DFT results

Compound	Symmetry	experimental value	Method	Computed energy band gap [eV]
BaSrZnWO6	F-43m	BaSrZnWO6 (Fm-3m): band gap = 3.5 eV (powder, 295 K, diffuse reflectance)	DD-r2SCANH with spin-orbit coupling	5.21